DFT results

- HfPtSi (space group F-43m), +2% biaxial strain in the (110) plane: PET-MAD-S 1.6 (machine-learned potential) mean atomic volume 19.0 Å3/atom; vs experiment: unstrained HfPtSi (Pnma): volume 15.91 Å³/atom (diffraction)
- willemite-II Si3N4, +2.4% strain applied along the [111] axis: GFN1-xTB (tight binding) mean atomic volume 10.6 Å3/atom; vs experiment: unstrained Si3N4 (P63/m): volume 10.40 Å³/atom (295 K, diffraction)
- hexagonal Lu2O3: DFT-PBE mean atomic volume 13.0 Å3/atom; vs experiment: Lu2O3 (I213): volume 14.02 Å³/atom (diffraction)
- hexagonal Zr3V2HgPb3 (space group P63/mcm, hexagonal): DFT-PBE mean atomic volume 21.3 Å3/atom